Ba6Zn2MnHfMo2O18 (space group I4/mmm)
functional: r²SCAN
E<sub>form</sub>: -2.75 eV per atom

Pd<sub>6</sub>Ge<sub>2</sub>Te (space group Pnma)
functional: r²SCAN+rVV10
E<sub>form</sub>: -0.40 eV per atom

Zr<sub>15</sub>WN<sub>16</sub> (space group P-6m2)
functional: r²SCAN
E<sub>form</sub>: -1.82 eV per atom

SrTh<sub>13</sub>RuS<sub>13</sub> (space group R3)
functional: r²SCAN+rVV10
E<sub>form</sub>: -1.96 eV per atom

Ru<sub>3</sub>Ga (space group C2/m)
functional: DFT-LDA
E<sub>form</sub>: -0.08 eV per atom

ZnBe<sub>4</sub>Te<sub>5</sub> (space group I-4)
functional: r²SCAN+rVV10
E<sub>form</sub>: -0.47 eV per atom

silver metaborate (space group Cc)
functional: r²SCAN
E<sub>form</sub>: -1.62 eV per atom

ZnInSb<sub>2</sub>Se<sub>4</sub>S<sub>2</sub> (space group P2<sub>1</sub>/m)
functional: r²SCAN+rVV10
E<sub>form</sub>: -0.44 eV per atom

LaRuSi (space group P4/nmm)
functional: r²SCAN
E<sub>form</sub>: -0.84 eV per atom

TaPd<sub>3</sub>Pt<sub>4</sub> (space group I4/mmm)
functional: r²SCAN
E<sub>form</sub>: -0.44 eV per atom

YAG (yttrium aluminum garnet) (space group Ia-3d)
functional: r²SCAN
E<sub>form</sub>: -3.58 eV per atom
experimental value: formation enthalpy = -7177 kJ/mol (298 K, calorimetry)

IrWTe<sub>4</sub> (space group Pmn2<sub>1</sub>)
functional: r²SCAN+rVV10
E<sub>form</sub>: -0.14 eV per atom